Compound	Space group	Theory	Remark	Volume [Å^3/atom]	expt.
tetragonal Ti-Mn-Co-Rh compound Ti8Mn2Co3Rh3	I4/mmm, tetragonal	PBEsol	-	13.3	-
Al4N3P	Pm	PBEsol	-	12.5	-
orthorhombic beryllium mercury sulfide BeHgS2	Pna21, orthorhombic	HSE06	-	19.2	-
YScSe2	R3m	r2SCAN	-	22.3	-
tetragonal Pt-Pd-Zn compound Pt4Pd4Zn	I4/mmm, tetragonal	PET-OMAD-S (machine-learned potential)	-	14.6	-
tetragonal manganese silver indium sulfide MnAgIn2S4	I-42m, tetragonal	PBEsol	-	23.5	-
tetragonal lanthanum palladium platinum antimonide LaPd4Pt2Sb	P-4m2, tetragonal	PET-MAD-S 1.6 (machine-learned potential)	-	17.6	-
NpRh3	R-3m	SOGGA	doubtful: the cell isn't fully relaxed	15.3	NpRh3 (Pm-3m): volume 16.41 Å³/atom (diffraction)
hexagonal potassium yttrium oxide KYO2	P63/mmc, hexagonal	r2SCAN	-	16.0	-
CaCuO2	Cmmm	r2SCAN	-	12.0	-
tetragonal AlScAgLiSe4	I-4, tetragonal	BEEF-vdW	-	26.3	-
K2PbMoWO8	R3m	PET-MAD-S 1.6 (machine-learned potential)	-	16.7	-
monoclinic GaAl2Li4BSe8	C2, monoclinic	PET-OMat-S (machine-learned potential)	-	22.4	-
monoclinic ordered Sc0.2In0.4Al0.4N	Cm, monoclinic	PBEsol	-	13.0	-
AlB2-type tantalum diboride	P6/mmm, hexagonal	r2SCAN	-	9.1	volume 8.81 Å³/atom (diffraction)
tetragonal ordered GaP0.25As0.5Sb0.25	P-4m2, tetragonal	r2SCAN	-	23.5	-